Computed values

With Stillinger-Weber (force field), we obtain for Cd4SSe2Te (space group #6) a V/N of 28.4 Å³ per atom. With GGA-PBEsol, we obtain for Zn2AsI (space group #187) a V/N of 21.7 Å³ per atom. Calculations on PbSiC2 (space group #156) with PET-OMat-S (machine-learned potential) yield a V/N of 14.4 Å³ per atom. Calculations on BeDy3CrS7 (space group #173) with GGA-PBE yield a V/N of 19.9 Å³ per atom. Calculations on WMo2N3 (space group #164) (under uniaxial strain of +1% in the [0001] direction) with r²SCAN yield a V/N of 10.1 Å³ per atom. With MACE-MPA-0 (machine-learned potential), we obtain for MgZn2O3 (space group #8) a V/N of 12.3 Å³ per atom. With GGA-PBE, we obtain for rutile SnO2 (space group P42/mnm) a V/N of 12.8 Å³ per atom. Measurements on it find a volume of 11.92 Å³/atom (diffraction). Calculations on NbZrTaO6 (space group #156) with MACE-MPA-0 (machine-learned potential) yield a V/N of 10.8 Å³ per atom.